DFT results

Crystal & Symmetry & System & experiment & Theory & Remark & Result \\
\hline
Ru3Co2Ni & P4/mmm & on the lattice of Fe3Co2Ni & - & PW91 & - & DOS near E_F (about ±0.2 eV) 1.471 states/eV per atom; spin polarization ratio near the Fermi energy -44.78 %; largest single-site spin moment (m_max) 1.299 Bohr magnetons \\
monoclinic HfTiN2 & #12 & R-3m-ordered & - & PBEsol & - & DOS near E_F (about ±0.4 eV) 0.386 states/eV per atom; configurational energy (C2/m ordering taken as zero) -0.101 meV per atom \\
GaInAsSb & R3m & - & - & LDA & - & Voigt–Reuss–Hill shear modulus 30.86 GPa; isotropic Young's modulus in the Voigt–Reuss–Hill (VRH) scheme 78.52 GPa; C11 104.6 GPa; C12 37.17 GPa; C13 30.20 GPa; C33 112.7 GPa \\
cubic metallic rhodium & #225 & - & bulk modulus 267 GPa (fcc, 300 K) & PBE & - & bulk modulus K 257 GPa \\
tetragonal MnFe & #123 & -4.5% equibiaxial strain in (100) & - & PET-OMat-S (machine-learned potential) & - & mean atomic volume 10.2 Å3/atom \\
Mn2FeCo9 & P4/mmm & - & - & PBE & - & ρ 8.634 g/cm3; mean distance to the closest neighbouring atom 2.497 Å; unit cell dimension a 3.545 Å; cell parameter along the c axis 10.65 Å; mean distance between the cobalt site and the 12 closest atoms 2.508 Å \\
orthorhombic potassium triselenide & #36 & - & - & LDA & - & longest K bond length in the first coordination shell 3.641 Å \\
Hf2Ti2CN3 & R3m & +1% biaxial strain in the (0001) plane & - & PBE & - & DOS near E_F (about ±0.2 eV) 0.375 states/eV per atom; strain energy 3.367 meV per atom; average in-plane stress (tensile positive) 5.104 GPa \\
D019 Ti3In & - & - & - & PBEsol & - & formation energy from the elements -0.18 eV atom⁻¹ \\
hexagonal molybdenum phosphide & - & - & highest zone-centre phonon 409 cm⁻¹ (single crystal, Raman at room temperature) & SevenNet-l3i5 (machine-learned potential) & without LO-TO splitting & highest-frequency Γ mode without LO–TO splitting 370 cm-1 \\
Cd2ZnTe3 & P3m1 & P3m1 order with 33% unlike pairs & - & PBE & - & mean atomic volume 34.0 Å3/atom \\
monoclinic Ti3NiSi4 & #6 & +1% equibiaxial strain in (001) & - & PBEsol & - & longest Ti bond length in the first coordination shell 2.848 Å; out-of-plane strain normal to (001) -1.791 % \\
trigonal Cd2ZnS2Se & #156 & - & - & GW (G0W0 from PBE) & - & calculated bandgap energy 1.28 eV \\
beta-tin-type InSb & I-4m2 & +1% biaxial strain in the (001) plane, other dimensions held & - & PET-OMAD-S (machine-learned potential) & - & strain energy 1.963 meV per atom; average in-plane stress (tensile positive) 1.137 GPa \\
rhombohedral TlCu3O2 & #166 & - & - & PBE & - & mean atomic volume 17.6 Å3/atom \\
W2CuPt & Pmm2 & on the lattice of W2IrPt & - & r2SCAN & - & mean distance to the closest neighbouring atom 2.703 Å; mean distance between the copper site and the 12 closest atoms 2.768 Å \\